Calculated properties

As<sub>2</sub>Lu<sub>6</sub>Mn (P-62m, hexagonal) / DFT (r2SCAN) / formation energy -0.73 eV/atom
As<sub>4</sub>BeCdSi<sub>2</sub> (I-4, tetragonal) / MACE-MPA-0 (machine-learned potential) / bulk modulus 70 GPa
cuprokalininite (Cr<sub>2</sub>CuS<sub>4</sub>), initial space group I41/amd / SCAN (remark: doubtful: differences from other cells or methods may come from unequal k-meshes, smearings or other settings) / spin polarisation near the Fermi level 62.82 %
HfNb<sub>2</sub>S<sub>8</sub>Ta (C2/m, monoclinic) / HSE06+D3(BJ) (remark: doubtful: it includes the strain energy of another functional's geometry) / formation energy -1.36 eV/atom
MnRh2Ni6 (C2/m) / SevenNet-0 (machine-learned potential) (remark: without LO-TO splitting) / highest zone-center phonon 268 cm-1
C8H6N2O2S4 (P-1) / PET-OMAD-S+D3(BJ) (machine-learned potential) / volume 11.5 Å³/atom [expt.: volume = 12.81 Å³/atom (298 K, diffraction)]
delta-H<sub>2</sub>Ti (Fm-3m, cubic), uniaxial strain ∥ [110]: +1% / DFT (LDA) / lowest optical phonon at the zone centre (negative if imaginary) 1148 cm⁻¹
Ca6NAsBi2 (Fm-3m) / DFT (r2SCAN) / formation energy -1.17 eV/atom